DFT results

NiMg7O8 (P4/mmm) was studied in r2SCAN+U, where its volume equals 9.3 Å³ per atom. ZnSi2Bi2 (P1) was studied in r2SCAN+rVV10, where its volume equals 25.1 Å³ per atom. Within HSE, Cr2CaO4 (Pmma) is found to have a volume of 11.6 Å³ per atom. In the lab, Cr2CaO4 (Pmmn) shows a volume of 11.79 Å³/atom (diffraction). Within r2SCAN+U, TiCuO3 (Cc) is found to have a volume of 10.3 Å³ per atom. GaInS (P4/nmm) was studied in r2SCAN+rVV10, where its volume equals 21.6 Å³ per atom. BiCuNi2O6 (P-1) was studied in r2SCAN+U+rVV10, where its volume equals 10.3 Å³ per atom. Within r2SCAN+U+rVV10, CoWO4(CO2) (Pc) is found to have a volume of 11.8 Å³ per atom. Within r2SCAN+rVV10, CuMoTe2S6 (P1) is found to have a volume of 24.2 Å³ per atom.